formula & space group & case & method & remark & result & measured \\
\hline
ordered TlGaSe1.5Te0.5 & #160 & - & PET-OMat-S+D3(BJ) (machine-learned potential) & - & lowest zone-centre optic mode frequency (negative when imaginary) 19.18 1/cm & - \\
BaCaAu2Ag2 & P-3m1 & - & r2SCAN & without LO-TO splitting & highest phonon wavenumber at q = 0 (without LO–TO splitting) 177 1/cm & - \\
La2CN2O2 & P-3m1 & - & LDA & - & calculated VBM–CBM gap 3.7 eV & - \\
Ti3S2Se4 & #156 & under biaxial strain of +0.5% in the (0001) plane & LDA & - & calculated VBM–CBM gap 0.0 eV & - \\
Au3InSb & P-6m2 & - & WC & - & cell volume per atom 22 Å³ per atom & - \\
orthorhombic tungsten diphosphide & - & under biaxial strain of +1% in the (100) plane & HSE06 & - & cell volume per atom 15 Å³ per atom & unstrained WP2 (Cmc21): volume = 14.64 Å³/atom (diffraction) \\
BeCd2Te3 & #9 & - & PET-OMat-S (machine-learned potential) & - & cell volume per atom 31 Å³ per atom & - \\
SrCuAgSnSSe3 & #1 & - & PBEsol & - & cell volume per atom 24 Å³ per atom & - \\
ordered Al0.75In0.25Se & #221 & - & HSE06 & - & density of states N(E) averaged over approximately EF ± 0.4 eV 0.346 states/eV per atom; shear modulus (VRH average) 28.89 GPa; E_VRH 75.11 GPa; highest Gamma-point phonon wavenumber of the calculated cell 184.2 1/cm; ΔH_mix relative to InSe (Fm-3m) and AlSe (Fm-3m) 44.00 meV/atom; isotropic Poisson ratio (VRH) 0.300 & - \\
NaAgS & F-43m & - & PBEsol+D3(BJ) & - & lowest zone-centre optic mode frequency (negative when imaginary) 142.2 1/cm & - \\
AgCd2GaTe4 & #121 & - & Hartree-Fock & - & cell volume per atom 37 Å³ per atom & - \\
Ga4Se3S5 & P1 & +1.2% biaxial strain in the (001) plane & PBEsol & - & cell volume per atom 23 Å³ per atom & - \\